formula	symmetry	system	measured	method	T_N (linear response) [K]
LiCoF4	P21/c	-	Néel temperature 150 K (by neutron diffraction, on a powder)	r²SCAN linear response, Monte Carlo	142
cubic Fe₂SiV	Fm-3m, cubic	transition: Néel	Néel temperature 123 K (approximate, coincides with structural transition)	r²SCAN linear response, Monte Carlo	358
CaFe2S4	C2/c	transition: Néel	-	r²SCAN linear response, Monte Carlo	581
cubic perovskite thallium manganese trichloride	-	-	TlMnCl3 (phase not stated): Néel temperature 118 K (neutron scattering)	r²SCAN linear response, Monte Carlo	144
tetragonal MnSiSr	P4/nmm, tetragonal	transition: Néel	-	PBE linear response, Monte Carlo	221
tetragonal Cl₅K₂Mn	P4/mmm, tetragonal	-	-	r²SCAN linear response, Monte Carlo	85
orthorhombic potassium tetrafluoroferrate(III) (KFeF₄)	Cmcm, orthorhombic	-	Néel temperature 137 K	r²SCAN linear response, Monte Carlo	192
orthorhombic HNbO₃Sr₂	Immm, orthorhombic	-	-	r²SCAN linear response, Monte Carlo	352